According to PBE+D3(BJ), HfSTe (P-1) (remark: doubtful: it relaxed to a cell whose proportions differ from the given one's by over 8%) has a volume of 25.5 Å³ per atom.
At the r²SCAN level, the point defect Ti_Sb (site 1 of 2) in trigonal GST-147 (25% Ti doping) shows a net spin magnetisation per cell of 1 μ_B and a largest local spin magnetic moment μ_spin of 0.826 μ_B.
At the LDA level, PtSeTe (P3m1) shows a DOS within ~0.4 eV of E_F of 0.329 states/eV per atom.
In the lab, HfO2 (monoclinic, P21/c) shows a smallest direct gap of 5.61 eV (powder, 300 K, diffuse reflectance). According to LDA, HfO2 (Pca21) has a calculated E_g^dir of 4.340 eV.
According to PBE, a (001)-oriented surface of manganese disulfide (MnS2) (Pa-3) (10.9-Å-thick slab) has a DOS within ~0.2 eV of E_F of 0.657 states/eV per atom, a DOS spin polarization near E_F of -56.42 % and a largest local spin magnetic moment μ_spin of 2.752 μ_B.
At the RPBE level, a (11-20) slab of tantalum nitride (TaN) (thickness ~7 Å, Nb replacing the outermost Ta atoms) shows a DOS within ~0.2 eV of E_F of 0.514 states/eV per atom.
According to PBEsol, Al6As2PSb3 (P31m) has a ΔE_f of -0.25 eV/atom.
At the PBEsol level, double perovskite LiBa2ReO6 (110) (5.7-Å-thick slab) shows an average nearest-neighbor distance ⟨d_NN⟩ of 2.011 Å, a separation of the film's two opposite outermost atomic planes of 5.217 Å and a shortest interatomic distance of 1.783 Å.
According to LDA, Si4C3Ge (Pmm2) has a DOS within ~0.4 eV of E_F of 0.113 states/eV per atom.
When CoPt (P4/mmm) is measured, the formation enthalpy is -25 kJ/mol (thermochemical compilation). According to LDA, Bh CoPt (P-6m2) (remark: doubtful: it includes the strain energy of another functional's geometry) has a ΔE_f of 0.02 eV/atom.
According to PW91, HfZrC2 (110) (P4/mmm) (11.6-Å-thick slab) (remark: doubtful: it includes the strain energy of another functional's geometry) has an E_surf of 1.63 J/m2.
According to PBEsol, the (110) surface of B2 RuTi (Pm-3m) (17.2 Å film) has a work function φ of 4.55 eV.
At the WC level, ZnInAlO4 (11-20) (R3m) (8.2-Å-thick slab) shows an EA of 4.38 eV.
At the PBEsol level, the (001) surface of Fe2CoPd (Cmcm) (4.0 Å film) shows an average nearest-neighbor distance ⟨d_NN⟩ of 2.383 Å, a separation of the film's two opposite outermost atomic planes of 2.097 Å and a shortest interatomic distance of 2.332 Å.
According to PBE, WMoN2 (11-20) (P63/mmc) (5.7-Å-thick slab) has a DOS within ~0.2 eV of E_F of 0.585 states/eV per atom.
At the Stillinger-Weber (force field) level, Zn2Cd2SSeTe2 (Pm) shows an incompressibility of 61 GPa.
At the mBJ level, a neutral O interstitial in AlNbO4 (I-4m2) (30-atom cell) shows a calculated max. energy gap near E_F of 2.429 eV and a calculated HOMO-LUMO energy gap ΔE_HL of 2.429 eV.
At the vdW-DF-cx level, the neutral point defect V_Mg (site 1 of 3) in MgPbO2 (P4mm) (24-atom supercell, elemental reference states) (remark: doubtful: it includes the strain energy of another functional's geometry) shows a ΔE_f of 7.00 eV.
At the PET-OMat-S (machine-learned potential) level, the point defect Hg_Cd (site 1 of 2) in Cd2ZnS3 (P3m1) (1 in every 8 substituted) shows a substitution energy E_sub of 1.07 eV.
At the rSCAN level, the (010) surface of InGaS3 (Cc) (13.3 Å film) shows an IP of 6.27 eV.
At the PET-OMat-S (machine-learned potential) level, the (001) surface of pyrite-type NiAs2 (Pa-3) (11.6 Å film) shows an E_surf of 0.71 J/m2.
At the PBEsol level, the (100) surface of Co2NiSi6 (I4/mmm) (7.6 Å film) shows a DOS within ~0.2 eV of E_F of 0.545 states/eV per atom.
At the GLLB-SC level, an isolated sheet of PbSnBr4 (C2/m) (2-layer stack) shows a calculated band gap of 3.89 eV.
According to SevenNet-0+D3(BJ) (machine-learned potential), the point defect Br_Te in Ga2TeSe (P-6m2) (1 in every 8 substituted) has a substitution energy E_sub of -0.85 eV.